Simulation summary

1. monoclinic double perovskite Sr2ScNbO6, (010)-oriented surface, 11.4 Å film: optPBE-vdW calculated direct gap E_g,dir 3.002 eV
2. Fr2ThI6 [P-3m1]: HSE06 calculated direct gap E_g,dir 4.103 eV
3. Li2SrSnSe4 [I-42m]: PBEsol calculated direct gap E_g,dir 1.530 eV
4. Sc2AlNbO7 [Cm, monoclinic]: PBEsol calculated direct gap E_g,dir 4.278 eV
5. Mg2Al2S3Te2 [P-3m1, trigonal], two-dimensional (2D) nanosheet, 2 layers: SCAN+rVV10 calculated direct gap E_g,dir 3.198 eV
6. Ca2SnTe3 [Immm]: HSE06 calculated direct gap E_g,dir 1.635 eV
7. Cd4HgSe2Te3 [R3m, rhombohedral], (010)-oriented surface, 4.5 Å film: HSE06 calculated direct gap E_g,dir 2.546 eV
8. Ga4AlN2P3 [R3m], (11-20) surface, 5.4 Å film: SCAN+rVV10 calculated direct gap E_g,dir 1.077 eV
9. Cs2TeO2F4 [C2/m, monoclinic], (010)-oriented surface, 9.4 Å film: PBEsol calculated direct gap E_g,dir 2.945 eV
10. AlNbO4 [C2/c, monoclinic]: HSE06 calculated direct gap E_g,dir 4.491 eV
11. HfO2 [Pmn21], (100) surface, 8.5 Å film: HSE12s calculated direct gap E_g,dir 4.642 eV [experimental value: bulk HfO2 (phase not stated): smallest direct gap 5.9 eV]
12. BeCd2O3 [Cmc21, orthorhombic]: HSE06 calculated direct gap E_g,dir 2.405 eV
13. Ca6S5 [C2/m, monoclinic], (010)-oriented surface, 6.0 Å film: SOGGA calculated direct gap E_g,dir 1.161 eV
14. Cu2SiS3 [Fdd2, orthorhombic], (010)-oriented surface, 5.5 Å film: HSE06 calculated direct gap E_g,dir 1.655 eV [experimental value: bulk Cu2SiS3 (Cc): band gap 2.56 eV (powder)]
15. MgHgZnTe3 [Cm], (010) surface, 4.5 Å film: HSE06 calculated direct gap E_g,dir 2.824 eV
16. CaO4Cl2 [Ccce, orthorhombic], two-dimensional (2D) nanosheet, 2 layers: HSE06+D3 calculated direct gap E_g,dir 4.768 eV
17. Ti2TaNi2Al5 [P4/mbm], (101) surface, 3.6 Å film: HSE06 (remark: doubtful: the gap is so narrow that the bands may be crossed or inverted) calculated direct gap E_g,dir 0.081 eV
18. In5N2P3 [Cm, monoclinic], (010)-oriented surface, 3.9 Å film: optB88-vdW calculated direct gap E_g,dir 1.652 eV
19. RbScHgBr6 [P312, trigonal], (11-20)-oriented surface, 7.1 Å film: HSE06 calculated direct gap E_g,dir 3.886 eV
20. BaSn2Te3 [P-3m1, trigonal]: PBEsol calculated direct gap E_g,dir 0.663 eV
21. Sb2S3 [P21/m, monoclinic], two-dimensional (2D) nanosheet, 1 layer: LDA calculated direct gap E_g,dir 1.037 eV [experimental value: bulk Sb2S3 (Pnma): smallest direct gap 1.72 eV (single crystal, direct, optical absorption)]
22. ZrPbO4 [I41/a, tetragonal], (110)-oriented surface, 5.5 Å film: HSE06 calculated direct gap E_g,dir 2.113 eV
23. Hf4S7Se [Cm]: HSE06+D3(BJ) calculated direct gap E_g,dir 1.778 eV, hole effective mass m_h* harmonically averaged over directions 0.751 m_e
24. CaPb2Te3, (010)-oriented film, about 10 Å thick, with Zn for the outermost Ca: SCAN+rVV10 (remark: doubtful: the gap is so narrow that the bands may be crossed or inverted) calculated direct gap E_g,dir 0.376 eV